* indium gallium aluminum nitride (In2GaAl3N6) in Cm, #8, under uniaxial strain of -1.6% in the [010] direction: GGA-PBEsol strain energy per atom 2.469 meV/atom, tension-positive uniaxial stress -3.989 GPa
* tin carbide (SnC) in Pmma, #51: r²SCAN mass density 6.010 g/cm3, nearest-neighbor distance averaged over all atoms 2.042 Å, lattice parameter a 3.129 Å, length of lattice vector b 3.508 Å, c-axis length 13.16 Å, average distance from the Sn site to its first coordination shell 2.181 Å
* Zn2SnGeO6 in C2/m, #12, under uniaxial strain of +2% in the [001] direction: GGA-PBE electron band mass 0.21 m₀
* intermetallic SmY in P4/mmm, #123: GGA-PBEsol calculated E_gap 0.00 eV
* intermetallic WTaIrPt in Pmm2, #25: MACE-MPA-0 (machine-learned potential) lowest optical phonon frequency at Γ (imaginary shown as negative) 56.31 cm-1
* niobium sulfide (Nb2S5) in I4/mmm, #139, at 2 gigapascals: GGA-PBEsol density of states within about 0.2 eV of the Fermi energy 0.424 states/eV per atom
* ordered Hf0.5Ti0.5C in C2/m, #12, biaxial ε∥ = +3.6%, (100) plane: MS2 density of states within about 0.2 eV of the Fermi energy 0.144 states/eV per atom
* tungsten molybdenum silicide (WMo2Si6) in C222, #21, biaxial ε∥ = -0.75%, (010) plane: GGA-PBEsol lattice parameter a 4.545 Å, length of lattice vector b 7.956 Å, c-axis length 6.532 Å, mass density 7.653 g/cm3, nearest-neighbor distance averaged over all atoms 2.539 Å, d_min(W–first shell) 2.556 Å
* ordered ZnSe0.5Te0.5 in P3m1, #156: PBE+rVV10L (remark: without LO-TO splitting) highest-frequency Γ mode without LO–TO splitting 204 cm-1
* MgZnO2 in Pm, +1% biaxial strain in the (010) plane: GGA-PBEsol lattice parameter a 5.689 Å, length of lattice vector b 3.234 Å, c-axis length 10.41 Å, mass density 4.220 g/cm3, nearest-neighbor distance averaged over all atoms 1.975 Å, d_min(Zn–first shell) 1.974 Å
* intermetallic Mg14MoGa in Amm2, #38: PW91 density of states within about 0.4 eV of the Fermi energy 0.552 states/eV per atom
* AuCdGe8 in Cmmm: PW91 ΔEf 0.18 eV/atom
* Al6PAs5 in Pm, -4.5% biaxial strain in the (001) plane, other dimensions held: r²SCAN electron band mass 0.29 m₀
* intermetallic RuPt4 in I4/mmm, #139, biaxial ε∥ = +1.5%, (001) plane: GGA-PBE lattice parameter a 2.809 Å, c-axis length 19.54 Å, mass density 18.99 g/cm3, nearest-neighbor distance averaged over all atoms 2.752 Å, d_min(Pt–first shell) 2.715 Å, longest Pt–X distance (X = first-shell neighbor) 2.837 Å
* Ba4BiAs in Cmcm, +0.75% biaxial strain in the (100) plane: WC density of states within about 0.4 eV of the Fermi energy 0.555 states/eV per atom, strain energy per atom 0.999 meV/atom, mean in-plane stress (negative in compression) 0.526 GPa
* LiAlNbP3 in Ama2: PET-MAD-S 1.6 (machine-learned potential) (remark: doubtful: it relaxed to a cell whose proportions differ from the given one's by over 8%) ΔEf -0.46 eV/atom
* nickel telluride (Ni5Te8) in P-3m1, #164: GGA-PBE density of states within about 0.4 eV of the Fermi energy 0.606 states/eV per atom
* tungsten vanadium sulfide (WVS4) in P-6m2, #187, constrained to the WMoS4 lattice: rev-vdW-DF2 density of states within about 0.2 eV of the Fermi energy 0.322 states/eV per atom, spin polarization ratio near the Fermi energy -37.12 %, highest spin magnetic moment among all atomic sites 0.702 μB
* ScTaO4 in Cmmm: GW (G0W0 from PBE) calculated direct band gap 3.938 eV
* intermetallic Ta2IrCo5 in Amm2, #38: GGA-PBEsol elastic Debye temperature θD 448.0 K
* intermetallic Pt2CuAl in P4/mmm, #123, under uniaxial strain of +3% in the [110] direction: DFT-LDA (remark: doubtful) mean transverse strain ε_trans -0.982 %
* cubic CsPbF3: r²SCAN volume 22.6 Å³/atom; vs experiment: volume = 21.77 Å³/atom (diffraction)
* 2H-WTe2: rev-vdW-DF2 lattice parameter a 3.549 Å, c-axis length 14.12 Å, mass density 9.466 g/cm3, nearest-neighbor distance averaged over all atoms 2.743 Å, d_min(W–first shell) 2.743 Å, longest W–X distance (X = first-shell neighbor) 2.743 Å; vs experiment: WTe2 (Pmn21): density = 9.4 g/cm³
* ordered Sn0.25Si0.75 in P-4m2, #115: GGA-PBE bulk modulus B0 71 GPa